ω-WB2
functional: revPBE
V/N: 9.3 Å^3/atom
expt.: volume 8.91 Å³/atom (diffraction)

fcc Cu
functional: SCAN
c33: 200 GPa
c44: 91.9 GPa
c66: 91.9 GPa
expt.: C44 75.1 GPa (A1, single crystal, 298 K, adiabatic), C66 75.2 GPa (single crystal)

orthorhombic perovskite ScAlO3
functional: DFT-LDA
lattice constant a: 5.179 Å
unit-cell edge length b: 7.122 Å
unit-cell parameter c: 4.869 Å
expt.: a = 5.232, b = 7.204, c = 4.937 Å (diffraction, on the paper's own axes)

Ag2In2GeSe6 (space group Cc), on the r2SCAN+rVV10 structure
functional: HISS
calculated smallest direct gap: 1.73 eV
expt.: band gap 1.62 eV (100 K, optical absorption edge)

orthorhombic CuGeO3
functional: PBE0
E_f: -1.34 eV/atom

alabandite (MnS), geometry: r2SCAN
functional: r²SCAN0
calculated smallest direct gap: 4.74 eV

LuCo3B2 (space group P6/mmm)
functional: BLYP
spin magnetic moment of Co: 0.00 μB

orthorhombic Sr2Bi2O5 (space group Pnma)
functional: r²SCAN+D4
lattice constant a: 14.287 Å
unit-cell edge length b: 6.171 Å
unit-cell parameter c: 7.638 Å
expt.: a = 14.307 Å (powder XRD, on the paper's own axes)